Calculated properties

* rhombohedral RbHoSeS [R3m]: HSE06 (remark: 4f levels left out) theoretical least direct gap 3.67 eV
* hexagonal URhAl [P-62m]: r²SCAN volume 18.9 Å³ per atom; vs observed: volume 18.79 Å³/atom (diffraction)
* tetragonal CuAu6Sn [P4/mmm]: r²SCAN volume 17.6 Å³ per atom
* Bi3O4F [P2/c]: r2SCAN shifted to the HSE06 gap refractive index at 589 nm (along b) 2.17, refractive index at 589 nm (at 38° from a) 2.20, refractive index at 589 nm (at 30° from c) 2.25
* orthorhombic BaCaCuF6 [Imma]: r²SCAN bulk modulus 73 GPa
* CaYAgTe2Se [Cmcm]: r2SCAN+rVV10 shifted to the HSE06 gap theoretical onset above band gap 0.51 eV, onset of direct absorption at 10 per μm 2.77 eV, direct absorption at 589 nm 2.6 per μm, efficiency of an ideal solar cell 0.5 μm thick by direct absorption 16.5 %
* tetragonal MnPtO4 [I41md]: r2SCAN+U formation energy -1.26 eV per atom
* monoclinic Rb2Ac2USe6 [C2/m]: r2SCAN+rVV10 theoretical band gap 0.97 eV
* tetragonal GdCmV2O8 [I-4m2]: r2SCAN shifted to the HSE06 gap onset of direct absorption at 1 per μm 4.45 eV, theoretical onset above band gap 0.33 eV, onset of direct absorption at 10 per μm 4.94 eV, direct absorption at 589 nm 0.00 per μm, efficiency of an ideal solar cell 0.5 μm thick by direct absorption 0.0 %
* tetragonal CuMg6MnO8 [P4/mmm]: HSE06 sizes of the largest moments within atomic spheres (Mn) 4.08 μB, sizes of the largest moments within atomic spheres (Cu) 0.64 μB, sizes of the largest moments within atomic spheres (O) 0.14 μB
* monoclinic Y2ScAlO6 [P21/c]: r²SCAN mean Bader basin volume (Y) 12.1 Å³, mean Bader basin volume (Sc) 7.9 Å³, mean Bader basin volume (Al) 3.2 Å³, mean Bader basin volume (O) 12.8 Å³
* LiAuThTe3 [Cmcm]: r2SCAN+rVV10 band centre from the valence band top (filled shells, Te 5s) -11.10 eV, electrons per atom (filled shells, Te 5p) 4.5, band centre from the valence band top (filled shells, Te 5p) -2.53 eV
* C5H5BBrF4N [C2/c]: r2SCAN+rVV10 mean Bader charge (C) 0.22 e, mean Bader charge (H) 0.23 e, mean Bader charge (B) 2.52 e, mean Bader charge (N) -1.34 e, mean Bader charge (Br) 0.01 e, mean Bader charge (F) -0.87 e
* cubic Ba2PdCmO6 [Fm-3m]: r²SCAN nearest neighbours (Pd–O) 2.01 Å, nearest neighbours (Cm–O) 2.18 Å, nearest neighbours (Ba–O) 2.96 Å
* YNiGa5 [P4/mmm]: r²SCAN field gradient Vzz (Y) -0.28 ×10²¹ V/m², field gradient's asymmetry (Y) 0.00, field gradient Vzz (Ni) -1.12 ×10²¹ V/m², field gradient's asymmetry (Ni) 0.00, quadrupole coupling size (Ni) 4.40 MHz, highest NQR line (Ni) 2.20 MHz
* trigonal TlSrMoF6 [P-31c]: r2SCAN+U energy above hull 66 meV/atom, density 4.77 g/cm³, formation energy with spin-orbit coupling -3.019 eV/atom
* triclinic YMnW2O8 [P1]: r2SCAN+U volume 12.6 Å³ per atom
* tetragonal ScNbRu2 [P4/mmm]: r²SCAN resistivity times mean free path along worst axis 17.3 ×10⁻¹⁶ Ω m²
* orthorhombic CrFeB [Pnma]: r²SCAN mean Bader basin volume (Cr) 9.2 Å³, mean Bader basin volume (Fe) 9.8 Å³, mean Bader basin volume (B) 8.9 Å³
* orthorhombic TiRuSi [Pnma], ruthenium-99 Mössbauer spectra: r²SCAN isomer shift against Ru metal (Ru) -0.13 mm/s, quadrupole coupling (Ru) 0.25 mm/s, field gradient Vzz (Ru) 3.24 ×10²¹ V/m², field gradient's asymmetry (Ru) 0.88
* Y6CrTe2 [P-62m]: r2SCAN+rVV10 resistivity times mean free path along worst axis 91.8 ×10⁻¹⁶ Ω m²
* tetragonal PaNpN2Se [I4mm]: r²SCAN volume 18.7 Å³ per atom
* monoclinic K2Ni2CoO6 [C2/m]: r2SCAN+U shifted to the HSE06 gap theoretical onset above band gap 0.07 eV, onset of direct absorption at 10 per μm 2.77 eV, direct absorption at 589 nm 0.00 per μm, efficiency of an ideal solar cell 0.5 μm thick by direct absorption 16.7 %
* orthorhombic Fe2Ni [Cmcm]: r²SCAN interband ε2 (0.5 eV) 35, interband ε2 (0.75 eV) 33, interband ε2 (1 eV) 27, interband ε2 (1.25 eV) 22, interband ε2 (1.5 eV) 22, interband ε2 (2 eV) 19